First-principles data

Sc₃PdPt₂Sn₃ (space group P-62m, #189) / MS2 / mean atomic volume 19 Å³ per atom
In₆Al₄P₇NAs₂ (space group Pm, #6) / PET-OMAD-S (machine-learned potential) / mean atomic volume 23 Å³ per atom
TiAuZnAl (space group P2/m, #10) / PET-OMAD-S (machine-learned potential) / mean atomic volume 15 Å³ per atom
Bi₂SOTe (space group I-4m2, #119) / SevenNet-l3i5 (machine-learned potential) / mean atomic volume 24 Å³ per atom
NiSe₄S₂F₂ (space group Cm, #8) / rev-vdW-DF2 / mean atomic volume 20 Å³ per atom
ZrV₂N (space group P4/nmm, #129) / r2SCAN / mean atomic volume 13 Å³ per atom
chalcopyrite AgInS2 (space group I-42d) / M06-SX / mean atomic volume 25 Å³ per atom; vs measured: volume 24.16 Å³/atom (diffraction)
In₂SeS (space group Imm2, #44) / rVV10 / mean atomic volume 29 Å³ per atom
Lu₂SnTe (space group I-42d, #122) / HSE06 / mean atomic volume 40 Å³ per atom
Ga₆Al₄AsN₃P₆ (space group C2, #5) / PBEsol / mean atomic volume 17 Å³ per atom
MnAlSi (space group Pnma) / PBEsol / mean atomic volume 12 Å³ per atom
YScAg₄ (space group P4/mmm, #123) / r2SCAN+rVV10 / mean atomic volume 20 Å³ per atom
9R perovskite BaSiO₃ / rigid-ion Morse (force field) / mean atomic volume 12 Å³ per atom
Sr₂PtPd₃Al₄ (space group P-4m2, #115) / PET-OMat-S (machine-learned potential) / mean atomic volume 20 Å³ per atom
ZrNbNi₂Si₄ (space group P4mm, #99) / PBEsol / mean atomic volume 14 Å³ per atom
C40 TiSi₂ / PET-OMat-S (machine-learned potential) / mean atomic volume 14 Å³ per atom; vs measured: TiSi2 (Fddd): volume 14.14 Å³/atom (diffraction)